Crystal; Space group; System; Functional; Average volume per atom [A^3/atom]; expt.
Ti2NiPd5; I4/mmm; -; r2SCAN+rVV10; 14.1; -
AlAsSiS; P3m1; -; MACE-MPA-0+D3(BJ) (machine-learned potential); 22.5; -
RbK2H2F; I4/mmm; +1.5% biaxial strain in the (001) plane; PET-MAD-S 1.6 (machine-learned potential); 22.8; -
Ag2Au2SnPbO4; C2; -; BEEF-vdW; 18.8; -
ScKTe2; R3m; -; HSE06; 35.8; -
Ba2SrAs2; P-3m1; -; vdW-DF2; 39.6; -
SrCd2N2; P-3m1; -; r2SCAN+rVV10; 16.3; -
MgBe3Se4; P-43m; -; PBEsol; 19.1; -
Cu2TlBSe4; I-4; -; PET-OMAD-S (machine-learned potential); 20.6; -
wurtzite gallium monophosphide; P6_3mc; -; r2SCAN+D4; 20.0; GaP (F-43m): volume 20.24 Å³/atom (diffraction)
SrNiC; P4_2/mmc; -; r2SCAN; 17.8; -
BaNi3Zn2; P6/mmm; -; LAK; 17.2; -